| Crystal | Symmetry | Method | Volume [Å³ per atom] | observed |
|---|---|---|---|---|
| tetragonal CdSn4Te5 | I4/mmm, No. 139 | GGA-PBEsol | 30.2 | - |
| orthorhombic CsTlK2S2 | Pmn21, No. 31 | SCAN | 32.3 | - |
| tetragonal SbVO4 | I41/a, No. 88 | r²SCAN+rVV10 | 11.9 | - |
| monoclinic ZrW2MoSe5S3 | Pm, No. 6 | r²SCAN+D3(BJ) | 20.5 | - |
| La6Sn3O2 | I4/mmm | GGA-PBEsol | 28.1 | - |
| monoclinic Pb4Sn4S2TeSe5 | Pm, No. 6 | r²SCAN | 28.7 | - |
| rhombohedral AuGaS2 | R-3m, No. 166 | r²SCAN | 20.2 | - |
| tetragonal Hf2Ni2AlSb | I-42d, No. 122 | PET-OMat-S (machine-learned potential) | 18.1 | - |
| rhombohedral ScIn2Se4 | R-3m, No. 166 | rev-vdW-DF2 | 27.8 | - |
| monoclinic Na3CrSiCO7 | P21/m, No. 11 | r²SCAN+rVV10 | 11.3 | - |
| monoclinic La8P4Se3 | C2/m, No. 12 | r²SCAN | 29.7 | - |
| monoclinic Mg2Cd2HgSeTe4 | Cm, No. 8 | MS1 | 33.4 | - |
| rhombohedral MnNi3 | R-3m, No. 166 | MEAM (force field) | 11.3 | MnNi3 (Pm-3m): volume 11.60 Å³/atom (diffraction) |
| orthorhombic CaAu2SiS4 | I222, No. 23 | GGA-PBEsol | 22.2 | - |
| Hf3Co6B3Si2Ge | Fmm2 | PET-OMat-S (machine-learned potential) | 11.9 | - |
| orthorhombic Ti4Hf2Ir4Co2Al3Ga | Fmm2, No. 42 | GGA-PBEsol | 14.6 | - |
| rhombohedral In4PSb3 | R3m, No. 160 | PET-OMAD-S (machine-learned potential) | 32.2 | - |
| monoclinic Ta4Nb3 | C2/m, No. 12 | PET-OMat-S (machine-learned potential) | 18.3 | - |
| rhombohedral LiNbSe3 | R-3, No. 148 | MACE-MPA-0 (machine-learned potential) | 22.6 | - |
| rhombohedral Y2N | R-3m, No. 166 | GGA-PBEsol | 20.3 | - |
| TaPd2 | Immm | PET-MAD-S 1.6 (machine-learned potential) | 15.5 | volume 15.36 Å³/atom (diffraction) |
| tetragonal Hg2OS | I-42d, No. 122 | GGA-PBEsol | 21.2 | - |
| monoclinic BaSrAg2Sb2Se6 | Pm, No. 6 | r²SCAN | 27.6 | - |
| Rb4HfTe4 | I-42m | PET-MAD-S 1.6 (machine-learned potential) | 45.6 | - |